| Formula | Space group | System | Theory | Calculated E_LUMO − E_HOMO [eV] | Calculated largest gap near E_F [eV] | experimental value |
|---|---|---|---|---|---|---|
| half-Heusler TaFeSb | F-43m | neutral iron antisite on the antimony site (FeSb), calculated in a cell of 24 atoms | DFT (r2SCAN) | 0.000 | 0.202 | undoped TaFeSb (F-43m): band gap = 0.53 eV (room-temperature FTIR reflectance) |